SnLiCsN2 [No. 115], -0.5% (001) biaxial strain by GW (G0W0@PBE) -> theoretical energy gap 1.3 eV
Ti7NbN8 [C2/m] by PBEsol -> lattice parameter a 9.453 Å, cell parameter along the b axis 4.233 Å, lattice parameter c 8.456 Å, ρ_calc 5.926 g/cc, mean NN distance 2.091 Å, lattice angle β of the conventional cell 116.5 °
Ru3MoTi2 [No. 123] by PBEsol -> ρλ along the c-axis 15.71 10⁻¹⁶ Ω m²
YLaK2Te4 [No. 12] by PBEsol -> lattice parameter a 16.40 Å, cell parameter along the b axis 4.534 Å, lattice parameter c 7.847 Å, ρ_calc 4.709 g/cc, mean NN distance 3.194 Å, lattice angle β of the conventional cell 99.18 °
VFeCa4O8 [No. 65] by PBE+U -> lattice parameter a 5.392 Å, cell parameter along the b axis 11.97 Å, lattice parameter c 5.399 Å
TiVCN [No. 123] by PBEsol -> cell volume per atom 9 Å³/atom
Ag2O3 [No. 43], uniaxial strain ∥ [001]: -0.5% by PBEsol (remark: doubtful: the result may have an error that comes from the set-up or the analysis) -> electron effective mass m* 0.88 m_0
MnS2 [No. 58], +1.5% (001) biaxial strain by RPBE -> net magnetization 0.0 μB per atom
B20 MnSi [No. 198], uniaxial strain ∥ [110]: -1.2% by MACE-MPA-0 (machine-learned potential) -> elastic strain energy 1.554 meV atom⁻¹, axial stress under uniaxial loading (tensile positive) -3.537 GPa
ZrSiC2 [No. 156] by PET-OMAD-S (machine-learned potential) -> bulk modulus 162 GPa
SmB5P [No. 99], uniaxial strain ∥ [001]: +2.4% by PBE -> theoretical energy gap 0.0 eV
Ag7InO4 [No. 12], at 5 GPa by PBEsol -> theoretical energy gap 0.0 eV
InScN2 [No. 123] by SevenNet-l3i5+D3(BJ) (machine-learned potential) -> min. optical phonon freq. at Γ (imag. as negative) 150.0 cm-1
HgZn3S4 [P3m1], -2% biaxial strain in the (10-10) plane by PBE0@PBE -> theoretical direct band gap 2.720 eV
rutile TiO2, uniaxial strain ∥ [100]: -1% by PBEsol -> static ε_r 402; vs experimental value: unstrained TiO2 (rutile, P42/mnm): static permittivity 90 (microwave substrate)
In2AlAs2Sb [Imm2] by revPBE -> theoretical energy gap 0.0 eV
M'-YTaO4 [P2/c], +2.4% biaxial strain in the (010) plane by HSE06@PBE -> theoretical direct band gap 6.296 eV; vs experimental value: unstrained YTaO4 (C2/c): optical gap 5.0 eV (single crystal, absorption edge from Tauc plots of polarized transmittance)
Ba2ZrTiO6 [Fm-3m], +3% uniaxial strain along [001], other dimensions held by LDA (remark: doubtful) -> m_h* (harmonic average over directions) 1.222 m_0
Bi2InAg [No. 71] by MS2 -> D(E) averaged from about 0.2 eV below to about 0.2 eV above E_F 0.486 states/eV per atom, average band velocity magnitude at E_F 8.757 10⁵ m/s
C3Si [No. 115] by PBEsol -> bulk modulus 289 GPa
MoCo2 [Fd-3m], +2.4% biaxial strain in the (001) plane by PET-OMat-S (machine-learned potential) -> cell volume per atom 12 Å³/atom
YBe2N2Cl [No. 187], +0.8% (0001) biaxial strain by PBE -> elastic strain energy 1.327 meV atom⁻¹, mean in-plane stress (negative in compression) 2.584 GPa
AlPtW6 [No. 200] by PET-OMAD-S (machine-learned potential) -> cell volume per atom 15 Å³/atom
Rb2CuSbCl6 [P-3m1] by MACE-MPA-0 (machine-learned potential) -> cell volume per atom 30 Å³/atom